Within r2SCAN+rVV10, Cu2ZnIn2S5 [Cm] is found to have a bulk modulus B of 77 GPa.
Within DFT (r2SCAN), the (211) surface of PdSi [P213] is found to have a surface energy γ of 0.5 J/m2.
Within DFT (r2SCAN), CeMgPd [P-62m] is found to have a crystallographic density Dx of 6.44 g/cm^3 and a crystal binding energy relative to isolated atoms of 3.86 eV atom⁻¹.
Within DFT (r2SCAN), the (013) surface of Pt3SnBi5 [P2/m] (remark: on (013), C next to Pt, O to Bi and Sn) is found to have an Ea(CO2* dissociation, r2SCAN) of 1.01 eV, a dissociative adsorption barrier of gas-phase CO2 (r2SCAN) of 0.92 eV, a r2SCAN energy of CO2 fragments coadsorbed on neighboring sites of 0.59 eV and a CO2 dissociation TS energy (r2SCAN) of 0.91 eV.
Ga2Te2S [Imm2] was studied in r2SCAN+rVV10, where its volume equals 28 Å³/atom.
Within DFT (r2SCAN), the (001) face of LiIn3As2S2 [P-4m2] is found to have a surface energy γ of 0.4 J/m2.
manganese(III) oxychloride [P21/m] was studied in r2SCAN+rVV10, where its crystallographic density Dx equals 3.58 g/cm^3, its decomposition energy (negative if stable) equals 54 meV/atom and its crystal binding energy relative to isolated atoms equals 4.36 eV atom⁻¹.
Within r2SCAN+rVV10, the (101) surface of LiAlGeS4 [I-4] (remark: may be polar) is found to have a surface energy γ of 0.7 J/m2.
ZnGa2SiAs4 [I-42m] was studied in r2SCAN+rVV10, where its crystallographic density Dx equals 5.06 g/cm^3, its decomposition energy (negative if stable) equals 1 meV/atom and its crystal binding energy relative to isolated atoms equals 3.45 eV atom⁻¹.
Zn7P10 [Fdd2] was studied in r2SCAN+rVV10, where its crystallographic density Dx equals 4.22 g/cm^3, its decomposition energy (negative if stable) equals 60 meV/atom and its crystal binding energy relative to isolated atoms equals 3.02 eV atom⁻¹.
Y5Ir19P12 [P-62m] was studied in DFT (r2SCAN), where its net magnetic moment μ equals 0.0 μB/atom.
The (31-2) face of Ti3Nb2C4 [C2/m] was studied in DFT (r2SCAN), where its energy of hydrogen adsorption with the regularized-restored SCAN (r²SCAN) functional equals -1.05 eV, its energy of chlorine adsorption with the regularized-restored SCAN (r²SCAN) functional equals -2.57 eV and its difference in adsorption energies (H minus Cl) at the r²SCAN level equals 1.51 eV.
Within DFT (r2SCAN), Cu6SnO8 [Fm-3m] is found to have a bulk modulus B of 150 GPa.
Within DFT (r2SCAN), the (100) face of Ti5TaC3 [C2/m] is found to have an adsorption energy of intact H2 (r²SCAN) of -0.29 eV.
Within DFT (r2SCAN), the (001) face of TiFeNi14 [P4/mmm] is found to have a surface energy γ of 2.5 J/m2.
Within r2SCAN+rVV10, Na2Mg3I8 [R-3m] is found to have a volume of 36 Å³/atom.
The (0001) surface of MoPd3 [R-3m] was studied in DFT (r2SCAN), where its surface energy γ equals 1.4 J/m2.
inverse Heusler Mn2CoSi was studied in DFT (r2SCAN), where its crystallographic density Dx equals 7.30 g/cm^3, its decomposition energy (negative if stable) equals 71 meV/atom, its crystal binding energy relative to isolated atoms equals 4.28 eV atom⁻¹ and its density of states at the Fermi level equals 0.46 per eV per atom.
Within HSE06 fit to orders, Monte Carlo, GdRhTe [F-43m] (transition: either) is found to have a magnetic ordering temperature from HSE06 energy mapping of 20 K.
Within hybrid DFT (HSE06), GaOF [Pnma] is found to have a net magnetic moment μ of 0.0 μB/atom.
Within DFT (r2SCAN), TlThF5 [P21/c] is found to have an effective static dielectric constant seen by a point charge of 17.6.
Within DFT (r2SCAN), LiAgZn6 [Pmm2] is found to have a volume of 14 Å³/atom.
Within DFT (r2SCAN), NiAs-type vanadium phosphide [P63/mmc] (nonmagnetic calculation) is found to have a calculated band gap of 0.0 eV.
When AgVO3 (orthorhombic) is measured, the density is 5200 kg/m³. alpha-silver metavanadate (nonmagnetic calculation) was studied in DFT (r2SCAN), where its crystallographic density Dx equals 4.76 g/cm^3 and its crystal binding energy relative to isolated atoms equals 5.06 eV atom⁻¹.
When Rb2AgNbSe4 (Fddd) is measured, the volume is 32.20 Å³/atom (diffraction). Within r2SCAN+rVV10, Rb2AgNbSe4 [Fddd] is found to have a volume of 32 Å³/atom.
Within r2SCAN+rVV10, SrMo2O5(SeO3)2 [P-1] is found to have a separation between the STH level and the top of the valence band of 1.32 eV and an energy gain upon hole self-trapping of 0.486 eV.
Within DFT (r2SCAN), the (100) face of ThIr2Si2 [P4/nmm] is found to have a surface energy γ of 1.8 J/m2.
Within r2SCAN+rVV10, ordered In0.5GaAl0.5O3 [C2/m] is found to have a net magnetic moment μ of 0.0 μB/atom.
Within DFT (r2SCAN), ZrCoGa [P-62m] is found to have a volume of 15 Å³/atom.
Within DFT (r2SCAN), the (001) face of Nd3Pd5Sn5 [C2/m] is found to have a surface energy γ of 1.0 J/m2.
Sc5SiSe5 [C2/m] was studied in DFT (r2SCAN), where its specific surface energy of the easiest face in its most favourable termination equals 0.54 J/m2 and its work function Φ for the most stable facet and termination equals 3.88 eV.
Within r2SCAN+rVV10, EuBiO2Br2 [P4mm] (remark: the magnetic order is undecided) is found to have a largest atom-resolved magnetic moment of 6.04 Bohr magnetons, a saturation magnetization of 0.57 T, a magnitude of the spin polarisation P at the Fermi energy of 97 % and a FM stabilisation energy against the most favourable competing order of 1 meV per magnetic atom.